Simulation summary

* SnSTe (P6₃mc, #186), on the lattice of WSTe: r2SCAN electronic DOS in a window of about ±0.2 eV centered on the Fermi energy 0.548 states/eV per atom
* ZrTa₃Si₂ (Pmc2₁, #26), +1.5% biaxial strain in the (001) plane: r2SCAN calculated VBM–CBM gap 0.00 eV
* Pb2BiTaO6 (Amm2): r2SCAN+rVV10 calculated VBM–CBM gap 1.71 eV
* PdBi (P6₃/mmc, #194): PBEsol electronic DOS in a window of about ±0.2 eV centered on the Fermi energy 0.480 states/eV per atom, average Fermi velocity 8.575 10⁵ m/s
* Sb4S3Se3 (P21/m): rSCAN harmonic mean of the directional hole effective masses 0.836 m_0
* Hf₂ZrTiS₈ (P2/m, #10): r2SCAN+rVV10 (remark: without LO-TO splitting) highest optical phonon frequency at Γ 344 1/cm
* Hf₅InN₆ (C2/m, #12): LAK (remark: doubtful: it includes the strain energy of another functional's geometry) enthalpy of formation -1.38 eV atom⁻¹
* InAlSb2 (P-4m2): PBEsol cell volume per atom 31.8 Å3/atom
* Si₅C (I4̄m2, #119): r2SCAN calculated VBM–CBM gap 0.00 eV
* TaNbS₃Se (P3m1, #156): LDA (remark: doubtful: it includes the strain energy of another functional's geometry) enthalpy of formation -1.14 eV atom⁻¹
* TaNbW₂C₂N₂ (Pmm2, #25), +3% biaxial strain in the (001) plane: PBEsol electronic DOS in a window of about ±0.2 eV centered on the Fermi energy 0.093 states/eV per atom, strain energy 46.38 meV/atom, mean in-plane normal stress in the tension-positive convention 22.83 GPa
* PbTi₂SnO₆ (P4/mmm, #123): HSE06 calculated min. direct gap 2.295 eV
* As₂S₃, sheet: HSE06 calculated min. direct gap 2.937 eV
* gamma-Si3N4 (Fd-3m), -0.8% biaxial strain in the (110) plane: PET-OMAD-S (machine-learned potential) strain energy 2.566 meV/atom, mean in-plane normal stress in the tension-positive convention -6.249 GPa
* Ag8SeS3 (Pm-3m): PET-OMat-S (machine-learned potential) stiffness matrix element C11 70.46 GPa, stiffness matrix element C12 71.26 GPa, stiffness matrix element C44 3.82 GPa
* rock salt SnS: r2SCAN cell volume per atom 24.3 Å3/atom; vs experiment: volume 24.39 Å³/atom (diffraction)
* Ge2Ga2Te5 (R3m): rev-vdW-DF2 cell volume per atom 27.3 Å3/atom
* BaAl₂ZrO₆ (P4/mmm, #123): r2SCAN enthalpy of formation -3.16 eV atom⁻¹
* MgI₂ (R3̄m, #166), -2.4% biaxial strain in the (0001) plane: HSE06@PBE calculated VBM–CBM gap 4.04 eV
* Pb₃HgNbP₄ (P4̄3m, #215), at 8 GPa: PBEsol calculated VBM–CBM gap 0.00 eV
* GaScN2 (P-4m2): PBEsol unit-cell edge length a 3.309 Å, unit cell dimension c 4.671 Å, density 4.633 g/cm^3, mean nearest-neighbor separation 2.005 Å
* BaPbHf₂O₆ (Pmm2, #25): LAK enthalpy of formation -3.36 eV atom⁻¹
* NaLiTaNbO6 (R3), +1% uniaxial strain along [1-100]: PET-MAD-S 1.6 (machine-learned potential) strain energy 0.639 meV/atom, uniaxial stress σ (positive in tension) 1.729 GPa
* Ga3PSb2 (Imm2), -3.6% biaxial strain in the (010) plane: MACE-MPA-0 (machine-learned potential) strain energy 25.21 meV/atom, mean in-plane normal stress in the tension-positive convention -4.378 GPa